Crystal	Symmetry	Case	Functional	Result	experimental value
CsSrBr3	Pnma	-	r2SCAN+rVV10	density 3.84 g/cm³; cohesive energy 3.72 eV/atom	-
TaWC2 (tantalum tungsten carbide)	R-3m, No. 166	-	DFT (PBE)	energy of formation -0.16 eV/atom	-
Bi2Cd6O9 (bismuth cadmium oxide)	P2, No. 3	-	r2SCAN meta-GGA	volume 15.0 Å³/atom	-
PdAsPO6	P312, No. 149	-	r2SCAN meta-GGA	energy of formation -1.38 eV/atom	-
Rb2NaCrF5 (rubidium sodium chromium fluoride)	P4/mmm, No. 123	-	r2SCAN+U+rVV10	volume 16.8 Å³/atom	-
Ba3GeTeS4	Pnma, No. 62	-	HSEsol	theoretical band gap 2.84 eV	band gap 2.5 eV (orthorhombic)
SnSiS4	I-4, No. 82	-	r2SCAN+rVV10	net moment 0.00 μB/atom	-
Li3Cu2Ga5Se10 (lithium copper gallium selenide)	C222, No. 21	-	r2SCAN+rVV10	density 4.80 g/cm³; energy above competing phases 8 meV/atom; cohesive energy 3.61 eV/atom	-
SrPdO3 (strontium palladium oxide)	Pm-3m, No. 221	-	r2SCAN meta-GGA	energy of formation -1.47 eV/atom	-
TiIrZnAl intermetallic	F-43m, No. 216	-	r2SCANh	net moment 0.00 μB/atom	-
I2O5	Pc, No. 7	-	r2SCAN meta-GGA	energy of formation -0.21 eV/atom	I2O5 (P21/c): formation enthalpy -158.1 kJ/mol
Na2Cu8Se5 (sodium copper selenide)	P3m1, No. 156	-	HSE06 hybrid DFT	energy of formation -0.42 eV/atom	-
MgTiNbSn intermetallic	Pmmm, No. 47	-	r2SCAN meta-GGA	net moment 0.00 μB/atom	-
Tl2Cu2HfTe4 (thallium copper hafnium telluride)	C222, No. 21	-	r2SCAN+rVV10	energy of formation -0.45 eV/atom	-
CaCuO2Br	P2221	-	r2SCANh	theoretical least direct gap 0.83 eV; density 3.68 g/cm³; energy above competing phases 90 meV/atom	-
Th2AsON	P3m1	-	r2SCAN meta-GGA	volume 19.9 Å³/atom	-
SrNi5Sb3 (strontium nickel antimonide)	Cmcm, No. 63	compare: mixture	RPBE	volume in RPBE 18.81 Å³ per atom; formation energy in RPBE -0.333 eV per atom	-
Mg2FeWO6	P1	-	r2SCAN+U	net moment 0.00 μB/atom	-
Tl3TaS4 (thallium tantalum sulfide)	I-43m, No. 217	gap: HSE06, wavelength: 589, thickness: 500	r2SCAN+rVV10 with independent particles and HSE06's gap, at 589 nm	refractive index at 589 nm 2.81; birefringence at 589 nm 0.000	-
MnNiGe (manganese nickel germanide)	R3m, No. 160	-	r2SCAN meta-GGA	net moment 1.21 μB/atom	-
CsRb3HgAs2 (cesium rubidium mercury arsenide)	P-3m1, No. 164	-	HSE06 hybrid DFT	theoretical least direct gap 1.37 eV	-
KPF6	R-3, No. 148	-	r2SCAN0	theoretical least direct gap 11.67 eV; density 2.99 g/cm³; energy above competing phases -207 meV/atom	KPF6 (phase not stated): density 2.55 g/cm³ (298 K)
Mg4Ni3O7H2F2	P3m1, No. 156	-	r2SCAN+U	net moment 0.00 μB/atom	-
V3Nb2Si3B	Cmcm, No. 63	-	r2SCAN meta-GGA	energy of formation -0.72 eV/atom	-